DFT results

DFT (r2SCAN) predicts that Pb₃Cs₄P₄S₁₅ [P1, #1] has a density of 3.69 g/cm³ and a cohesive energy of 3.46 eV/atom.

DFT-PBE gives Cs2HfTe3 [C2/m] (no spin) a volume of 51.4 Å³/atom.

r²SCAN+U predicts that Rb2LiFeF6 [Fm-3m] has a net magnetic moment of 0.00 μB/atom.

r²SCAN+rVV10 predicts that R-Nb₂O₅ has a volume of 13.9 Å³/atom. Measurements on it find a volume of 14.64 Å³/atom (diffraction).

evGW0 from r²SCAN predicts that MgCa₂Li₄Si₂N₆ [C2/m, #12] has a least direct gap by evGW0 of 5.71 eV.

G₀W₀@r²SCAN predicts that ordered W₀.₅Mo₀.₅O₃ [P2₁/c, #14] (start: r²SCAN) has a least direct gap by G0W0 from r2SCAN of 3.06 eV and an excess of the least direct gap over the band gap by G0W0 from r2SCAN of 0.00 eV.

DFT (r2SCAN) predicts that Ta₂BC [Cmcm, #63] has a bulk modulus of 301 GPa.

r²SCAN+U+rVV10 predicts that MnBr₂ [P3̄m1, #164] has a computed least direct gap of 3.67 eV. When MnBr2 (P-3m1) is measured, the band gap is 5.1 eV (film, 2 layers, 1.7 K, scanning tunnelling spectroscopy).

DFT (r2SCAN) predicts that Pt₃MgLi₂O₈ [R3̄m, #166] has a volume of 11.3 Å³/atom.

DFT (r2SCAN) gives Hg₃F₅ [I4/mmm, #139] a volume of 15.4 Å³/atom.

rev-vdW-DF2 gives LuOF [R3̄m, #166] a density of 8.28 g/cm³ and an energy above competing phases of 114 meV/atom.

r²SCAN+U gives Ba2NiCoO6 [C2/m] a net magnetic moment of 0.00 μB/atom.

DFT (r2SCAN) gives Al2Cr2S5 [R-3m] a net magnetic moment of 0.00 μB/atom.

hybrid DFT (HSE06) predicts that ordered W₀.₅Mo₀.₅Te₂ [P6̄m2, #187] has a computed least direct gap of 1.27 eV.

DFT-PBE predicts that BeIrTa [Pnma, #62] has a density of 15.66 g/cm³, an energy above competing phases of -70 meV/atom, a cohesive energy of 6.97 eV/atom and a states at Fermi level of 0.53 per eV per atom.

an optimally tuned hybrid (PBE-based) gives elpasolite ScNaCs₂F₆ a tuned share of exact exchange at short range of 42.6 % and a spread of the Wannier function that it's tuned on of 1.15 Å².

DFT (r2SCAN) gives AuNi₄Y [F4̄3m, #216] a density of 10.42 g/cm³, an energy above competing phases of 32 meV/atom, a cohesive energy of 4.70 eV/atom and a states at Fermi level of 0.83 per eV per atom.

DFT (r2SCAN) gives Al₃PdMg₂La₄ [Immm, #71] a formation energy of -0.41 eV/atom.

DFT-PBE predicts that KRbTe [P4/nmm, #129] has a net magnetic moment of 0.00 μB/atom.

r²SCAN+rVV10 gives CaNdMg4Sb4 [P-3m1] a formation energy of -0.84 eV/atom.

r²SCAN+U predicts that OsCrMn₂O₆ [R3, #146] has a density of 7.00 g/cm³.

r²SCAN+rVV10 gives ordered CaMnSn₀.₅Ge₀.₅ [P4mm, #99] a volume of 22.9 Å³/atom.

the learned potential PET-OMATPES, at its own relaxed structure and not DFT's predicts that W₂Ac₃Ni₂O₁₂ [Pm, #6] has a volume in a learned potential, at its own relaxed structure of 13.29 Å³ per atom, a formation energy in a learned potential, at its own relaxed structures of -2.662 eV per atom and an energy above rivals in a learned potential, at its own relaxed structures of 80 meV per atom.

DFT-PBE predicts that HfZrFe4 [F-43m] has a density of 9.52 g/cm³, an energy above competing phases of 1 meV/atom, a cohesive energy of 5.70 eV/atom and a states at Fermi level of 0.72 per eV per atom.